First-principles data

At the HSEsol level, the (11-20) facet of SrIn2P2 (space group R-3m) (d_slab = 4.1 Å) shows an E_vac − E_VBM of 4.13 eV.
At the HSE06+D3 level, a 2D sheet of CdCl2-type NiO2 (3L) shows an E_vac − E_VBM of 9.66 eV.
According to HSE, the (110) facet of wurtzite-stannite Cu2CdGeSe4 (d_slab = 10.4 Å) has an E_vac − E_VBM of 5.46 eV.
At the GGA-PBEsol level, the (010) surface of MgHgSe2 (space group Cm) (4.3 Å film) shows an E_vac − E_VBM of 5.86 eV.
According to r²SCAN, the (100) facet of FeAsO4 (space group Pmn21) (d_slab = 8.7 Å) (remark: not the ground state) has an E_vac − E_VBM of 7.56 eV.
At the PBEsol+D3(BJ) level, the (101) surface of rutile SnO2 (space group P42/mnm) (5.3 Å film) shows an E_vac − E_VBM of 7.08 eV. Measurements on SnO2 (P42/mnm) find an ionisation energy of 8.6 eV.
At the GGA-PBEsol level, the (11-20) facet of KCd2Zn2As3 (space group R-3m) (d_slab = 4.2 Å) shows an E_vac − E_VBM of 4.36 eV.
According to HSE12+SOC, the (001) facet of CdTe (space group P42/mnm) (d_slab = 11.5 Å) has an E_vac − E_VBM of 5.69 eV. In experiments on CdTe (F-43m), the ionisation energy is 5.78 eV.
According to DFT-LDA, a 2D sheet of delta-GaSe (2L) has an E_vac − E_VBM of 5.46 eV. In the lab, GaSe (P-6m2) shows an ionisation energy of 5.4 eV (ultraviolet photoemission in ultrahigh vacuum).
At the GGA-PBEsol level, the (010) facet of TlFeBr3 (space group Pnma) (d_slab = 7.6 Å) shows an E_vac − E_VBM of 4.72 eV.
At the DFT-LDA level, the (001) facet of BiInSe3 (space group Pnma) (d_slab = 13.5 Å) shows an E_vac − E_VBM of 5.60 eV.
According to r²SCAN, the (010) facet of Cu3O2F2 (space group P21/c) (d_slab = 12.0 Å) has an E_vac − E_VBM of 5.93 eV.
According to HISS, the (11-20) facet of ZnTe (space group P6422) (d_slab = 11.4 Å) has an E_vac − E_VBM of 5.52 eV. In the lab, ZnTe (F-43m) shows an ionisation energy of 5.79 eV.
According to vdW-DF3-opt2, the (11-20) facet of LiBaP (space group P63/mmc) (d_slab = 6.7 Å) has an E_vac − E_VBM of 3.29 eV.
At the SCAN level, a 2D sheet of CoTeI (space group P21/m) (1 ML) shows an E_vac − E_VBM of 5.14 eV.
According to HSE, the point defect Cl_Br in a sheet of ZrS2Br2 (3.57% Cl substitution) (remark: doubtful: the result may have an error that comes from the set-up or the analysis) has an E_vac − E_VBM of 6.83 eV.